Formula & Symmetry & System & Method & Remark & Calculated minimum direct band gap [eV] & lab value \\
\hline
wurtzite aluminium phosphide & - & +2% biaxial strain in the (0001) plane, other dimensions held & GW (G0W0 from PBE) & - & 2.946 & unstrained AlP (F-43m): smallest direct gap = 3.56 eV (300 K) \\
Ge$_{2}$N$_{4}$Si & I$\bar{4}$2d & - & DFT-PBEsol & - & 2.443 & - \\
Hf2SSeTe2 & P3m1 & - & DFT-r2SCAN & doubtful: the gap is so narrow that the bands may be crossed or inverted & 0.659 & - \\
rutile germanium oxide & - & +1.6% uniaxial strain along [100] & HSE06@PBE & - & 2.934 & unstrained GeO2 (rutile, P42/mnm): band gap = 4.68 eV \\
Ga2AlAs3 & Imm2 & -0.8% uniaxial strain along [010] & HSE06@PBE & - & 1.601 & - \\
rock-salt zinc(II) oxide & Fm$\bar{3}$m & +1.6% biaxial strain in the (001) plane & PBE+D3(BJ) & - & 1.955 & unstrained ZnO (wurtzite, P63mc): band gap = 3.2 eV \\
yttrium indium nitride (YIn$_{2}$N$_{3}$) & Immm & +1.6% biaxial strain in the (001) plane & rSCAN & - & 0.830 & - \\
zirconium orthosilicate & P$\bar{4}$2$_{1}$m & - & DFT (LDA) & - & 2.455 & - \\
cadmium gallate spinel & - & - & RPBE & - & 2.005 & band gap = 3.5 eV (powder, diffuse reflectance) \\
magnesium aluminum zirconium oxide (MgAl$_{2}$ZrO$_{6}$) & R32 & - & r2SCANh & - & 5.151 & - \\
lanthanum yttrium lutetium oxide (La$_{2}$YLuO$_{6}$) & P3m1 & +1% uniaxial strain along [0001] & HSE06@PBE & - & 6.071 & - \\
cadmium mercury telluride (Cd$_{4}$HgTe$_{5}$) & Imm2 & - & LDA+U & doubtful: the gap is so narrow that the bands may be crossed or inverted & 0.077 & Cd4HgTe5 (alloy, F-43m): band gap = 1.05 eV (300 K, optical transmission) \\
silver(I) sulfide & Cmcm & -1.5% biaxial strain in the (001) plane & DFT-PBE & - & 1.138 & unstrained Ag2S (P21/c): band gap = 1.03 eV \\
Al$_{4}$As$_{4}$Ga$_{2}$NP & C222 & - & DFT-PBE & - & 0.309 & - \\
HgSeTe$_{2}$Zn$_{2}$ & P3m1 & +3% biaxial strain in the (10-10) plane & r2SCANh & - & 0.749 & - \\
CuAu-type GaInP$_{2}$ & - & - & GW (G0W0 from PBE) & - & 1.335 & GaInP2 (alloy, F-43m): band gap = 1.9 eV (295 K) \\